How well do first-principles methods describe Mg(H2PO4)2·4H2O (P-1)?

Volume. Calculations give 8.52 Å³/atom with r2SCAN+rVV10. Experiment gives 8.97 Å³/atom (300 K, diffraction).